crystal	space group	theory	volume [Å^3/atom]	observed
Sr3UO6	P21/c	r2SCAN meta-GGA	16.2	volume = 16.09 Å³/atom (diffraction)
LiSnS2	R-3m	r2SCAN+rVV10	19.1	-
RhSnTe	P21/c	r2SCAN+rVV10	22.3	-
TlScCr2O8	P-3m1	r2SCAN+U	16.7	-
TiNiSi-type TiPtGe	-	r2SCAN meta-GGA	15.6	-
Zn2V2O7	P21/c	r2SCAN meta-GGA	11.7	Zn2V2O7 (C2/m): volume = 12.71 Å³/atom (diffraction)
CaCdW2O8	I-4	r2SCAN meta-GGA	12.7	-
HfRh3B	Pm-3m	r2SCAN meta-GGA	13.7	-